DFT results

crystal; space group; functional; result; observed
GeCSi6; Pm, monoclinic; GFN1-xTB (tight binding); "density of states within about 0.4 eV of the Fermi level 0.126 states/eV per atom; energy of mixing from GeSi3 and CSi3 in the P2/m structure 13.90 meV/atom"; -
t-LaNbO4; -; AM05; "calculated widest gap near the Fermi level 4.142 eV; calculated gap between filled and empty levels 4.142 eV"; LaNbO4 (C2/c): optical gap 4.35 eV (from a fit that allows for excitons, at an unstated temperature, by diffuse reflectance, on a powder)